When Sn$_{2}$CaBaSb$_{4}$ [No. 6] is calculated with DFT (r2SCAN), the enthalpy of formation is -0.57 eV per atom.
We ran r2SCAN+rVV10 on Ag5S3 [P21] and found that its enthalpy of formation is -0.08 eV per atom.
When PtHg [P63/mmc] is calculated with DFT (r2SCAN), the enthalpy of formation is 0.07 eV per atom. Measurements on PtHg (P4/mmm) find a formation enthalpy of -18.4 kJ/mol (quoted).
We ran r2SCAN+rVV10 on BiSbF [No. 14] and found that its enthalpy of formation is -1.14 eV per atom.
We ran DFT (r2SCAN) on Ti$_{2}$NiLa$_{4}$N$_{7}$ [No. 71] and found that its enthalpy of formation is -1.50 eV per atom.
When Ga$_{3}$AuO$_{6}$ [No. 11] is calculated with DFT (r2SCAN), the enthalpy of formation is -1.48 eV per atom.
When Ti5Ge [P21/m] is calculated with DFT (r2SCAN), the enthalpy of formation is -0.27 eV per atom.
We ran DFT (r2SCAN) on SrCoMnN2 [P2/c] and found that its enthalpy of formation is -0.53 eV per atom.
We ran DFT (r2SCAN) on Sn$_{5}$Cr$_{3}$Y$_{2}$ [No. 59] and found that its enthalpy of formation is -0.33 eV per atom.
When Pd6Se [Pnma] is calculated with DFT (r2SCAN), the enthalpy of formation is -0.04 eV per atom.
We ran r2SCAN+rVV10 on SbAsSe$_{4}$ [No. 4] and found that its enthalpy of formation is -0.17 eV per atom.
We ran r2SCAN+rVV10 on WSc$_{2}$N$_{4}$ [No. 74] and found that its enthalpy of formation is -1.48 eV per atom.
We ran DFT (r2SCAN) on AlSc$_{2}$N$_{3}$ [No. 164] and found that its enthalpy of formation is -1.86 eV per atom.
We ran DFT (r2SCAN) on Be$_{4}$ReW$_{2}$B$_{4}$ [No. 139] and found that its enthalpy of formation is -0.14 eV per atom.
We ran DFT (r2SCAN) on AgPdFe$_{2}$ [No. 123] and found that its enthalpy of formation is -0.07 eV per atom.
When W$_{3}$Nb$_{6}$Sr$_{3}$NaTe$_{3}$O$_{36}$ [No. 1] is calculated with DFT (r2SCAN), the enthalpy of formation is -2.39 eV per atom.